DFT results

NiSeBr (#12)
functional: hybrid DFT (HSE06)
calculated smallest direct gap: 0.799 eV

trirutile MgTa2O6, -4.5% biaxial strain in the (001) plane
functional: HSE06+BSE
binding energy of the lowest direct exciton: 0.475 eV
refractive index at 589 nm with excitons: 2.325
observed: unstrained MgTa2O6 (P42/mnm): refractive index = 2.18 (along c, direct focusing in a polarizing microscope)

hexagonal perovskite BaNiO3, -2% biaxial strain in the (0001) plane
functional: hybrid DFT (HSE06)
remark: doubtful: two programs disagree under PBEsol
energy relative to the unstrained cell: 8.287 meV/atom

La2Rh4CuBi3 (#115)
functional: HISS
density of states within about 0.2 eV of the Fermi level: 0.310 states/eV per atom

Lu2CrAlO6 (#123)
functional: AM05
remark: not the ground state
volume: 10.2 Å³ per atom

Na8Mo2N4SO3 (#1), at 5 GPa
functional: hybrid DFT (HSE06)
calculated smallest direct gap: 3.720 eV

MnFeCo3Pd3 (#99)
functional: SCAN
density of states within about 0.2 eV of the Fermi level: 0.598 states/eV per atom
spin polarisation near the Fermi level: -49.86 %
largest spin moment on one atom: 3.651 μB

Fe5Pt4Pd (#47)
functional: DFT (PBEsol)
formation energy: -0.19 eV per atom

Ti2InN (#160), -3% biaxial strain in the (11-20) plane
functional: DFT (PBEsol)
density of states within about 0.2 eV of the Fermi level: 0.536 states/eV per atom
mean Fermi velocity: 2.785 10⁵ m/s
energy relative to the unstrained cell: 25.71 meV/atom
mean in-plane stress, positive in tension: -10.04 GPa

Y2Co5P2 (#123)
functional: DFT-LDA
volume: 13.2 Å³ per atom

scheelite-type BaWO4 (#88)
functional: TASK
calculated band gap: 5.92 eV

La2NiSb (#62)
functional: DFT (r2SCAN)
volume: 27.9 Å³ per atom

Bi6S4Se2Te3 (#8)
functional: rev-vdW-DF2
density: 7.150 g/cm³
mean distance to the nearest neighbour: 2.898 Å
lattice constant a: 21.76 Å
lattice constant b: 4.185 Å
lattice constant c: 10.13 Å
β of the conventional cell: 104.6 °

IrCo3Ni (Imm2), -1% biaxial strain in the (010) plane
functional: r2SCAN+SOC
magnetic moment: 0.00 μB per atom

InSb5Te9 (#156)
functional: rVV10
remark: without LO-TO splitting
highest zone-center phonon: 157 cm⁻¹

CdSnZn2O4 (Imm2)
functional: rev-vdW-DF2
formation energy: -1.14 eV per atom